How well do first-principles methods describe CuAu-type LiBi?

Electron-phonon coupling
- calculated, linear response in PBEsol: 0.57
- experiment: 0.66 (by McMillan's formula, inverted McMillan formula)

Lattice constant a
- calculated, PBEsol: 3.33 Å
- calculated, r2SCAN: 3.344 Å
- calculated, PBE: 3.36 Å
- experiment: 4.75 Å (L1_0, face-centred tetragonal cell)
- experiment: 3.364 Å (room-temperature powder X-ray diffraction)
- experiment: 3.368 Å (CuAu (L1_0) type, room-temperature modification, 2-atom tetragonal cell)
- experiment: 3.37 Å (α)

Superconducting temperature
- calculated, isotropic Eliashberg theory in PBEsol: 1.1 K
- calculated, anisotropic Eliashberg theory in PBEsol: 1.2 K
- experiment: 2.47 K (α, L1_0)

Density
- calculated, r2SCAN+rVV10: 7.63 g/cm³
- calculated, PBE: 7.448 g/cm³
- calculated, r2SCAN+D4: 7.61 g/cm³
- calculated, PBEsol: 7.762 g/cm³
- calculated, LDA: 8.05 g/cm³
- calculated, r2SCAN: 7.5 g/cm³
- experiment: 7.43 g/cm³ (tetragonal, X-ray)

Lattice constant c
- calculated, r2SCAN: 4.228 Å
- calculated, PBEsol: 4.164 Å
- calculated, PBE: 4.264 Å
- experiment: 4.24 Å (α, L1_0)
- experiment: 4.256 Å (tetragonal)
- experiment: 4.247 Å (tetragonally distorted CsCl (AuCu type))
- experiment: 4.26 Å (α)

Band gap
- calculated, r2SCAN+rVV10: 0.00 eV
- calculated, vdW-DF-C09: 0.00 eV
- calculated, PBE: 0.00 eV
- calculated, PBEsol: 0.00 eV
- calculated, LDA: 0.00 eV
- calculated, AM05: 0.00 eV
- calculated, RPBE: 0.00 eV
- calculated, PW91: 0.00 eV
- calculated, WC: 0.00 eV
- calculated, r2SCAN: 0.00 eV
- calculated, LDA (VWN)+SOC: 0.00 eV
- calculated, r2SCAN+SOC: 0.00 eV
- calculated, r2SCAN+D3(BJ): 0.00 eV
- calculated, r2SCAN+D4: 0.00 eV
- experiment: 0 eV (α, L1_0, a metal, no gap)